How well do first-principles methods describe Zn2TiO4 (P4322)?

### Formation energy
| source | value | notes |
|---|---|---|
| expt. | -1649.8 kJ/mol, or -2.4427 eV/atom | formation enthalpy, tetragonal, 298 K |
| r2SCAN | -2.358 eV/atom | calculated |
| r²SCAN+rVV10 | -2.404 eV/atom | calculated |
| r²SCAN+D3(BJ)-ATM | -2.375 eV/atom | calculated |
| r²SCANh | -2.397 eV/atom | calculated |
| r²SCAN+D3(BJ) | -2.375 eV/atom | calculated |
| PBEsol | -2.168 eV/atom | calculated |
| MACE-MPA-0 (machine-learned potential) | -2.252 eV/atom | calculated |
| HSE06 | -2.253 eV/atom | calculated |

### Lattice constant a
| source | value | notes |
|---|---|---|
| expt. | 5.993 Å | diffraction |
| expt. | 6.007 Å | powder XRD |
| HSE06 | 6.005 Å | calculated |
| r2SCAN | 6.011 Å | calculated |

### Lattice constant c
| source | value | notes |
|---|---|---|
| expt. | 8.415 Å | powder XRD |
| expt. | 8.427 Å | powder |
| r2SCAN | 8.395 Å | calculated |
| HSE06 | 8.4 Å | calculated |

### Volume
| source | value | notes |
|---|---|---|
| expt. | 10.81 Å³/atom | diffraction |
| MACE-MPA-0 (machine-learned potential) | 11.25 Å³/atom | calculated |
| HSE06 | 10.82 Å³/atom | calculated |
| r²SCAN+rVV10 | 10.68 Å³/atom | calculated |
| rigid-ion Morse (force field) | 10.69 Å³/atom | calculated |
| PET-OMat-S (machine-learned potential) | 11.22 Å³/atom | calculated |
| r2SCAN | 10.77 Å³/atom | calculated |
| r²SCANh | 10.7 Å³/atom | calculated |
| PBEsol | 10.74 Å³/atom | calculated |